DFT results

At the SCAN level, BaSrCa$_{2}$Te$_{8}$ (#89) (remark: doubtful: it includes the strain energy of another functional's geometry) shows a formation energy per atom of -1.25 eV per atom.

Measurements on NiSi (Pnma) find a formation enthalpy of -86.3 kJ/mol, or -0.447 eV/atom. At the LDA level, NiSi (#59) (remark: doubtful: it includes the strain energy of another functional's geometry) shows a formation energy per atom of -0.54 eV per atom.

According to HSE03, In$_{5}$AlAs$_{3}$Sb$_{3}$ (#38) has a calculated E$_{g}$ of 0.00 eV.

At the PBEsol level, CsKNa$_{2}$Mg$_{4}$P$_{4}$ (#107) shows a calculated E$_{g}$ of 1.23 eV.

At the r2SCAN-L level, SrZnAsH (#166) (keeping the CaZnAsH lattice) shows a calculated minimum direct band gap of 1.823 eV.

At the PET-OMAD-S (machine-learned potential) level, Mg3Zn3S5Se (P1) (-2.4% uniaxial strain along [100]) shows an E(ε) − E(0) of 2.372 meV per atom and an applied uniaxial stress (σ > 0 for tension) of -1.435 GPa.

At the r2SCAN+rVV10 level, Zr$_{2}$Pt$_{2}$Te$_{3}$Se$_{5}$ (#6) ([010] axis strained uniaxially by -0.8%) shows an average volume per atom of 25.6 Å³ per atom.

According to r²SCAN, Li2TlAsI6 (R-3) has a formation energy per atom of -0.92 eV per atom.

According to r²SCAN, Rb$_{2}$AgLaCl$_{6}$ (#225) (-1.5% biaxial strain parallel to (110)) has an E(ε) − E(0) of 1.630 meV per atom and a half-trace of the in-plane stress tensor (compression negative) of -0.501 GPa.

According to PET-OMat-S (machine-learned potential), Mo$_{3}$Co$_{4}$Ni$_{5}$ (#123) ([110] axis strained uniaxially by -1.5%) has an E(ε) − E(0) of 2.244 meV per atom and an applied uniaxial stress (σ > 0 for tension) of -4.170 GPa.

At the HSE06 level, TaRu (Cmcm) shows a calculated E$_{g}$ of 0.00 eV.

At the WC level, Sn$_{3}$SeTe$_{2}$ (#139) (keeping the Ge$_{3}$SeTe$_{2}$ lattice) shows a density of states within about 0.2 eV of the Fermi energy of 0.145 states/eV per atom.

According to PET-OMat-S (machine-learned potential), NiAg4 (I4/mmm) has an average volume per atom of 16.3 Å³ per atom.

According to HSE12s, Fe$_{3}$Pt$_{2}$Ni (#12) (under an applied pressure of 9 GPa) has a calculated E$_{g}$ of 0.00 eV.

At the LDA level, delta-Sb$_{2}$Te (shear strain of +3% between the [11$\bar{2}$0] and [1$\bar{1}$00] directions) shows a density of states within about 0.2 eV of the Fermi energy of 0.075 states/eV per atom.

According to AM05, NaLaZr$_{2}$O$_{6}$ (#123) (keeping the NaLaTi$_{2}$O$_{6}$ lattice) has a calculated minimum direct band gap of 3.259 eV.